- Co2GaSn (No. 123): PBEsol calculated band gap 0.0 eV
- MoN2Zr (No. 166), -0.75% biaxial strain in the (10-10) plane: PBE calculated band gap 0.0 eV
- Co11HfY (No. 44), +3.38% shear strain between [001] and [010]: PET-OMat-S (machine-learned potential) energy relative to the unstrained cell 1.995 meV/atom, shear stress 1.460 GPa
- zinc metasilicate (No. 12), at 6 GPa: SevenNet-l3i5 (machine-learned potential) volume 10 Å³/atom [expt.: ZnSiO3 (C2/c) at ambient pressure: volume = 11.05 Å³/atom (diffraction)]